Calculated properties

CaAl2Si2-type BaMg2As2 [P-3m1] was studied in HSE06 hybrid DFT, where its calculated minimum direct energy gap equals 2.16 eV and its calculated E_gap with SO coupling equals 1.57 eV.
Within HSE06 hybrid DFT, CaAs2O6 [P-31m] is found to have a calculated minimum direct energy gap of 6.16 eV, a calculated E_gap with SO coupling of 5.85 eV, a crystal density of 4.60 g/cm3 and a formation energy ΔEcp relative to the most competing phases of -69 meV/atom.
ordered Mg0.5Zn0.5S [Pna21] was studied in HSE06 hybrid DFT, where its calculated minimum direct energy gap equals 4.09 eV.
Ba2O(SeO4) [P21/c] was studied in HSE06 hybrid DFT, where its calculated minimum direct energy gap equals 3.35 eV.
Mg2HgZn2Se5 [I-4m2] was studied in HSE06 hybrid DFT, where its calculated minimum direct energy gap equals 1.88 eV and its calculated E_gap with SO coupling equals 1.76 eV.
Within HSE06 hybrid DFT, corundum-type Ta2Mg4O9 is found to have a calculated minimum direct energy gap of 6.03 eV, a crystal density of 6.20 g/cm3 and a formation energy ΔEcp relative to the most competing phases of -28 meV/atom.
Within HSE06 hybrid DFT, KCuZrS3 [Cmcm] is found to have a calculated minimum direct energy gap of 1.54 eV, a calculated E_gap with SO coupling of 1.54 eV, a crystal density of 3.69 g/cm3 and a formation energy ΔEcp relative to the most competing phases of -64 meV/atom. In the lab, it shows an optical gap of 1.4 eV (at an unstated temperature, by diffuse reflectance, on a powder) and a band gap of 1.4 eV (powder, diffuse reflectance).
Within HSE06 hybrid DFT, CdHg2Te2S [Imm2] is found to have a calculated minimum direct energy gap of 0.42 eV and a calculated E_gap with SO coupling of 0.26 eV.
GaInMgTe4 [I-4] was studied in HSE06+D3, where its calculated minimum direct energy gap equals 2.15 eV, its calculated E_gap with SO coupling equals 1.71 eV, its crystal density equals 5.41 g/cm3 and its formation energy ΔEcp relative to the most competing phases equals 4 meV/atom.
Within HSE06 hybrid DFT, Al2Sr2SiO7 [P21] is found to have a calculated minimum direct energy gap of 6.18 eV. Measurements on Al2Sr2SiO7 (tetragonal, P-421m) find an optical gap of 5.72 eV (powder, host absorption edge, undoped, diffuse reflectance).
Pd3Na2O4 [Immm] was studied in HSE06 hybrid DFT, where its calculated minimum direct energy gap equals 2.01 eV.
Within HSE06 hybrid DFT, TeO2 [P43212] is found to have a calculated minimum direct energy gap of 4.29 eV and a calculated E_gap with SO coupling of 4.11 eV. In the lab, TeO2 (P43212) shows a smallest direct gap of 3.79 eV (alpha-TeO2 (paratellurite), powder, diffuse reflectance spectroscopy) and a band gap of 3.58 eV (powder, 295 K, diffuse reflectance).
digallium trisulfide [R-3m] was studied in HSE06 hybrid DFT, where its calculated minimum direct energy gap equals 1.45 eV. Experimentally, Ga2S3 (Cc) has a band gap of 3.2 eV.
Within HSE06 hybrid DFT, ZnSn(BO3)2 [R-3] is found to have a calculated minimum direct energy gap of 5.54 eV.
Within HSE06 hybrid DFT, CuBe2GaS4 [I-42m] is found to have a calculated minimum direct energy gap of 3.61 eV, a calculated E_gap with SO coupling of 3.39 eV, a crystal density of 3.52 g/cm3 and a formation energy ΔEcp relative to the most competing phases of 32 meV/atom.
Within HSE06 hybrid DFT, CdAg2GeSe2S2 [C2] is found to have a calculated minimum direct energy gap of 1.30 eV and a calculated E_gap with SO coupling of 1.26 eV.
Ge2S [Cmcm] was studied in HSE06 hybrid DFT, where its calculated minimum direct energy gap equals 0.40 eV.
Ba2GaSe4 [P21/c] was studied in HSE06 hybrid DFT, where its calculated minimum direct energy gap equals 1.91 eV and its calculated E_gap with SO coupling equals 1.89 eV. In experiments on it, the band gap is 1.63 eV (UV/vis/NIR diffuse reflectance).
Within HSE06 hybrid DFT, Ag4Ba4Si2Te9 [Pbam] is found to have a calculated minimum direct energy gap of 1.39 eV and a calculated E_gap with SO coupling of 0.95 eV.
Within HSE06 hybrid DFT, Sc2GeSe4 [Fd-3m] is found to have a calculated minimum direct energy gap of 1.30 eV and a calculated E_gap with SO coupling of 1.22 eV.
TlSbCl4 [P21/c] was studied in HSE06 hybrid DFT, where its calculated minimum direct energy gap equals 4.25 eV.
Within r²SCANh, IrAuTe4 [P2/m] is found to have a calculated minimum direct energy gap of 0.92 eV, a crystal density of 9.07 g/cm3 and a formation energy ΔEcp relative to the most competing phases of -17 meV/atom.
dipotassium triselenide [Cmc21] was studied in HSE06 hybrid DFT, where its calculated minimum direct energy gap equals 1.61 eV and its calculated E_gap with SO coupling equals 1.48 eV.
Within HSE06 hybrid DFT, BeCd3Se4 [P-43m] is found to have a calculated minimum direct energy gap of 2.12 eV.